compound & space group & system & functional & calculated electronic band gap [eV] & expt. \\
\hline
SrAg$_{6}$F$_{8}$ & R-3 & +1.5% [1-100] uniaxial strain & RS-DDH & 3.29 & - \\
WSSe & R3m & biaxially strained by +1.5% in the (0001) plane & BEEF-vdW & 1.05 & WSSe (R3m): optical gap 1.77 eV (film, 1 layer, 295 K, micro-photoluminescence peak) \\
CdGa$_{2}$Se$_{4}$ (cadmium gallium selenide) & P-42m & in the ZnGa$_{2}$Se$_{4}$ lattice & HISS & 2.64 & unstrained CdGa2Se4 (I-4): band gap 2.43 eV (single crystal, photoelectric measurements) \\
V4SiS8 & F-43m & - & HSE06 & 0.00 & - \\
half-Heusler LaPdBi & - & - & HSE06 & 0.50 & band gap 0.05 eV (polycrystal, thermal activation of resistivity above room temperature) \\
HfNb2Mo3 & Cmmm & on the lattice of TiNb2Mo3 & HSE06 & 0.00 & - \\
NbZnPt$_{2}$ & P4/mmm & - & MS-B86bl & 0.00 & - \\
Ir$_{3}$Mg & Cmmm & in the Ir$_{3}$Zn lattice & r2SCAN & 0.00 & - \\
Ti$_{5}$Mn$_{3}$Ge$_{4}$ & C2/m & - & PBEsol+DMFT & 0.00 & - \\
SrGaSi & P-6m2 & - & HSE06 & 0.00 & - \\
SrTiIrGa & F-43m & - & r2SCAN & 0.61 & - \\
Au$_{2}$SbAsS$_{4}$ & P1 & - & GW (G₀W₀@HSE06) & 1.50 & - \\
InGa5Bi6 & P3m1 & at 2 GPa & PBEsol & 0.00 & - \\
Ga2TeS & P63mc & - & HSE06+D3 & 1.46 & - \\
Ta$_{3}$Mn & Cmmm & - & HSE03 & 0.00 & - \\
CsBa$_{2}$F$_{5}$ & I4/mmm & - & HSE06 & 7.83 & - \\
Ti$_{2}$Pt$_{3}$Ga & P4/mmm & - & HSE06 & 0.00 & - \\
HfIn & P2$_{1}$/m & - & MS2 & 0.00 & - \\
In3P2Sb & P3m1 & - & r2SCAN & 0.00 & - \\
ordered ZrS$_{1.25}$Se$_{0.75}$ & Cm & - & r2SCAN+D3(BJ) & 0.37 & - \\
LaBiO2Se & P21/m & +3% uniaxial strain along [001] & HSE06 & 2.96 & - \\
Cd$_{3}$HgS$_{2}$Te$_{2}$ & P3m1 & -1% [0001] uniaxial strain & r2SCAN & 0.15 & - \\
Ta2Mo3 & Fmmm & - & HSE06 & 0.00 & - \\
MgIr2Sn2 & P-3m1 & +1.5% biaxial strain in the (11-20) plane & HSE06 & 0.00 & - \\